At the HISS level, Ag2Bi2O2SSe (P4mm) shows a calculated Eg of 1.53 eV.
At the HISS+SOC level, Zn3CdSe3Te (Pmm2) (-1.2% strain applied along the [010] axis) shows a calculated Eg of 1.91 eV.
According to GW (G0W0 from r2SCAN), Mg2Sc3AlO8 (R-3m) has a calculated Eg of 6.77 eV.
According to vdW-DF3-opt1, SnZnAu2Mg (P3m1) (remark: doubtful) has a density of states within about 0.2 eV of the Fermi energy of 0.273 states/eV per atom.
At the MACE-MPA-0 (machine-learned potential) level, Ru3P2 (P-3m1) shows a formation energy per atom of -0.49 eV per atom.
At the PBEsol level, rock-salt LiBr (Fm-3m) shows a Hill shear modulus of 19.13 GPa, an E_Hill of 47.04 GPa, a single-crystal elastic constant C11 of 52.98 GPa, a single-crystal elastic constant C12 of 17.02 GPa, a single-crystal elastic constant C44 of 19.94 GPa and a νH of 0.230. Experiment gives LiBr (Fm-3m) a shear modulus of 14.7 GPa (rock salt, 300 K, Hill average of single-crystal elastic constants, ultrasonic pulse), a Young's modulus of 37.67 GPa (NaCl structure, polycrystal, 298 K, Voigt-Reuss-Hill average of single-crystal constants, from single-crystal elastic constants), a C11 of 39.4 GPa (single crystal, 298 K), a C12 of 18.8 GPa (single crystal, 298 K), a C44 of 19.3 GPa and a Poisson's ratio of 0.267 (single crystal, 300 K).
At the LDA level, ordered Mg0.5Zn0.5Te (P-4m2) ((001) plane strained biaxially by -2.25%) shows a calculated Eg of 1.66 eV.
At the LDA level, IrAgRb2Cl6 (I4/m) shows a calculated Eg of 1.06 eV.
According to SG4, Rb2SeBr4 (I4/mmm) (remark: without LO-TO splitting) has a highest-frequency Γ mode without LO–TO splitting of 183 cm^-1.
At the PBEsol level, ordered In0.5Ga0.5Te (P4/mmm) (at a pressure of 3 GPa) shows an average volume per atom of 25.7 A^3/atom.
At the HSE06 level, Cu2Ca3O5 (Immm) shows a calculated Eg of 0.00 eV.
According to PBEsol, B3PAsSb (P3m1) (-0.8% strain applied along the [0001] axis) has a calculated min. direct gap of 1.482 eV.
According to LDA, MgPb2SnS4 (C2/m) has an average volume per atom of 22.5 A^3/atom.
At the HISS level, Ti2TaMo3 (Cmmm) shows a calculated Eg of 0.00 eV.
According to HSE06, ordered Si0.5Ge0.125Sn0.375 (Cm) (-1% strain applied along the [100] axis) has a calculated Eg of 0.33 eV.
According to GAM, BiSbSSe2 (Cm) has a harmonic mean of the directional hole effective masses of 0.508 m_e.
According to PBEsol, Bi2O2Te (bismuth oxytelluride) (I4/mmm) ((110) plane strained biaxially by +0.8%) has a frequency of the lowest Γ-point optical mode (negative values denote imaginary frequencies) of 44.92 cm^-1.
According to PET-OMAD-S (machine-learned potential), AlAsTe2 (R3m) has a bulk modulus K of 41 GPa.
According to PBEsol+D3(BJ), H2Mg2O3 (P-3m1) has a calculated Eg of 4.25 eV.
According to PBEsol, ordered Nb0.25Ta0.75 (P4_2/mmc) has a single-crystal elastic constant C33 of 267.2 GPa, a single-crystal elastic constant C44 of 45.75 GPa, a νH of 0.375, a longitudinal sound velocity vl (polycrystalline) of 4.301 km s⁻¹, a vt (polycrystal) of 1.922 km s⁻¹ and a ΘD (elastic) of 246.0 K. In experiments on Nb0.25Ta0.75 (alloy, Im-3m), the Debye temperature is 260 K.
According to r2SCAN, Fr2Na3I2Br3 (C2/m) has an average volume per atom of 39.6 A^3/atom.
At the MS-PBEl level, Ga (elemental gallium) (R-3m) (at a pressure of 1 GPa) shows an average volume per atom of 21.7 A^3/atom. In the lab, Ga (Cmcm) at ambient pressure shows a volume of 18.63 Å³/atom (220 K, diffraction).
According to optB86b-vdW, GaZnAu2Sr (I-4m2) has a formation energy per atom of -0.56 eV per atom.
At the LDA+U level, VMgNaO4 (Cmcm) (remark: doubtful) shows a me* of 5.96 m_e.